{"formula": "B2 N1 P1", "sg": "#156", "xc": "r2SCAN meta-GGA", "ΔEf [eV/atom]": -0.32}
{"formula": "Mo1 Se4 W1", "sg": "#187", "xc": "r²SCAN+rVV10", "calculated band gap [eV]": 1.03, "expt.": "Mo0.5W0.5Se2 (monolayer, P63/mmc): optical gap 1.65 eV (monolayer, 12 K, photoluminescence)"}
{"formula": "Ga1 N3 Sc2", "sg": "#164", "xc": "DFT (PBEsol)", "electron band mass [m_0]": 0.38}
{"formula": "Cd2 Ge2 I3 N3", "sg": "#146", "xc": "r2SCAN meta-GGA", "ΔEf [eV/atom]": 0.15}
{"formula": "PtNi3", "sg": "P2/m", "xc": "DFT (PBE)", "magnetic moment per atom [Bohr magnetons per atom]": 0.53, "expt.": "Ni0.75Pt0.25 (alloy): saturation moment per atom 0.44 μB"}
{"formula": "AgCuS", "sg": "Cmcm", "case": "-3.6% biaxial strain in the (010) plane", "xc": "DFT (PBE)", "energy difference ΔE with respect to the unstrained lattice [meV/atom]": 12.04, "avg. in-plane stress (+ = tension) [GPa]": -2.749}
{"formula": "Ge2 Hf1 O6 Ti1", "sg": "#225", "xc": "DFT (PBEsol)", "electron band mass [m_0]": 0.27}
{"formula": "As2 In3 Sb1", "sg": "#8", "xc": "LAK", "remark": "doubtful: it includes the strain energy of another functional's geometry", "ΔEf [eV/atom]": -0.37}
{"formula": "Al4 Cd1 O8 Zn1", "sg": "#216", "xc": "MACE-MPA-0+D3(BJ) (machine-learned potential)", "bulk modulus B0 [GPa]": 188}
{"formula": "Mo1 Re1 Te8 W2", "sg": "#6", "case": "-1.6% [100] uniaxial strain", "xc": "PBE+D3(BJ)", "average DOS within approximately ±0.4 eV of the Fermi level [states/eV per atom]": 0.358, "energy difference ΔE with respect to the unstrained lattice [meV/atom]": 2.861, "uniaxial stress (+ tensile, − compressive) [GPa]": -2.248}
{"formula": "C3 Ta2 Zr1", "sg": "#164", "case": "+3.6% (0001) biaxial strain", "xc": "DFT (PBEsol)", "average DOS within approximately ±0.4 eV of the Fermi level [states/eV per atom]": 0.283, "energy difference ΔE with respect to the unstrained lattice [meV/atom]": 50.53, "avg. in-plane stress (+ = tension) [GPa]": 19.25}
{"formula": "Bi1 In1 O3", "sg": "#62", "case": "+1% (001) biaxial strain", "xc": "DFT (PBE)", "a [Å]": 6.157, "length of lattice vector b [Å]": 8.301, "length of lattice vector c [Å]": 5.626, "mass density [g cm⁻³]": 8.589, "average nearest-neighbor distance [Å]": 2.221, "shortest Bi nearest-neighbour distance [Å]": 2.215, "expt.": "Bi1 In1 O3 (Pnma): a = 5.955, b = 8.386, c = 5.602 Å (diffraction, on the paper's own axes)"}